1. CaPtAs in P-6m2, hexagonal: r2SCAN meta-GGA mean atomic volume 21 A^3/atom
2. VAlB4 in P6/mmm, hexagonal: r2SCAN meta-GGA mean atomic volume 8 A^3/atom
3. TlSn2Sb in P4/mmm, tetragonal: r2SCAN+rVV10 mean atomic volume 29 A^3/atom
4. Nb4CuSn2B in I4/mcm, tetragonal: DFT (PBEsol) mean atomic volume 16 A^3/atom
5. Li2CdSe2 in P-4m2, tetragonal: r2SCAN+rVV10 mean atomic volume 22 A^3/atom
6. TlGeCl3 in R3c, rhombohedral: r2SCAN+rVV10 mean atomic volume 28 A^3/atom
7. ZrReSi in P-62m, hexagonal: r2SCAN meta-GGA mean atomic volume 16 A^3/atom
8. AgAl2AsSe2 in I-4m2, tetragonal: r2SCAN+rVV10 mean atomic volume 24 A^3/atom
9. TaO2(CNO) in P4mm, tetragonal: r2SCAN+rVV10 mean atomic volume 17 A^3/atom
10. NbRhB in Pnma, orthorhombic: r2SCAN meta-GGA mean atomic volume 12 A^3/atom
11. ZnBr2 in R-3m: r2SCAN+rVV10 mean atomic volume 25 A^3/atom [measured: ZnBr2 (I41/acd): volume 29.42 Å³/atom (diffraction)]
12. CsMnBi in P4/nmm: r2SCAN+rVV10 mean atomic volume 35 A^3/atom